Mg₇Pt₈Tl (space group #123)
functional: DFT (r2SCAN)
magnetic moment: 0.00 μB per atom

RaCu2ThS4 (space group C2/m), (11-2) surface
functional: DFT (r2SCAN)
specific surface energy: 0.46 J/m^2

Sc₂C(01-12) slab (space group #164)
functional: DFT (r2SCAN)
E_vac − EF: 3.13 eV

TlGeCl₃ (space group #33)
functional: r²SCAN+rVV10, without spin-orbit coupling, averaged at 300 K, over all directions
direction-averaged hole mass: 0.62 m0

Mg₃In₄ (space group #139)
functional: r²SCAN+rVV10
theoretical density: 5.52 g/cm^3
formation energy with respect to competing phases: 11 meV per atom
atomization energy per atom: 2.40 eV per atom
DOS at the Fermi level: 0.38 per eV per atom

Mg₈AlTe₆Se₃ (space group #1)
functional: HSEsol
mean atomic volume: 30.1 Å^3/atom

Na2Si2Se5 (space group Cmcm), (110) surface
functional: r²SCAN+rVV10
specific surface energy: 0.20 J/m^2

RbPt₂IrSe₆ (space group #12)
functional: hybrid DFT (HSE06)
theoretical E_gap: 0.00 eV

Rh7Au5Be10 (space group R-3m)
functional: hybrid DFT (HSE06)
theoretical E_gap: 0.00 eV

TiV₄Ge₃ (space group #140)
functional: DFT (r2SCAN)
mean atomic volume: 14.5 Å^3/atom

NaHf₂TaN₄ (space group #166)
functional: DFT (r2SCAN)
shear modulus: 107 GPa
E-modulus: 266 GPa

Zn₃Al (space group #194)
functional: r²SCAN+rVV10
formation energy from the elements: 0.07 eV per atom

CsYS₂ (space group #166), gap: HSE06, wavelength: 589, thickness: 500
functional: r²SCAN+rVV10 with independent particles and HSE06's gap, at 589 nm
refractive index at 589 nm (for photon energies below the direct gap): 2.25
double refraction at 589 nm (if that is longer than the direct-gap wavelength): 0.059

Au₄AlS₂ (space group #147)
functional: DFT (r2SCAN)
bulk modulus B: 100 GPa

AlGeAsO₆ (space group #7)
functional: r²SCAN+rVV10
shear modulus: 153 GPa
E-modulus: 381 GPa

LiAl₅Sb₄Te₂ (space group #5)
functional: r²SCAN+rVV10
theoretical smallest direct band-gap energy Eg,dir: 1.51 eV

Hg2Mo3I7Br (space group P-1)
functional: r²SCAN+rVV10
elongation of the crystal's equilibrium form: 1.35
flatness of the crystal's equilibrium form: 1.34
fraction of the Wulff shape covered by the predominant {hkl} family: 35 %
mean surface energy of the equilibrium morphology: 0.16 J/m^2
energy of formation of a 5 nm nanocrystal: -0.375 eV per atom
sphericity Ψ of the equilibrium particle shape: 0.86

Sr₅CuO₃(O₂)₃ (space group #10)
functional: r²SCAN+U+rVV10
bulk modulus B: 90 GPa

NiPdAl₂ (space group #225)
functional: DFT (r2SCAN)
shear modulus: 64 GPa
E-modulus: 170 GPa

Nb₇S₁₂F (space group #157)
functional: r²SCAN+rVV10
mean atomic volume: 22.0 Å^3/atom

BaMn₂Co₄As₄ (space group #139)
functional: DFT (r2SCAN)
theoretical density: 7.13 g/cm^3
formation energy with respect to competing phases: 80 meV per atom
atomization energy per atom: 3.98 eV per atom
DOS at the Fermi level: 0.54 per eV per atom

KW6Te8 (space group R-3), (10-11) surface
functional: DFT (r2SCAN)
remark: on (10−11), C next to W, H to Te and W
r²SCAN co-adsorption energy of adjacent CH₄ fragments: 0.87 eV

Li₂ZnGeS₄ (space group #31)
functional: DFT (r2SCAN)
mean atomic volume: 19.9 Å^3/atom
experiment: Li2ZnGeS4 (Pc): volume 19.84 Å³/atom (296 K, diffraction)

U₄Zr₅C₉(001) slab (space group #139)
functional: DFT (r2SCAN)
E_vac − EF: 2.62 eV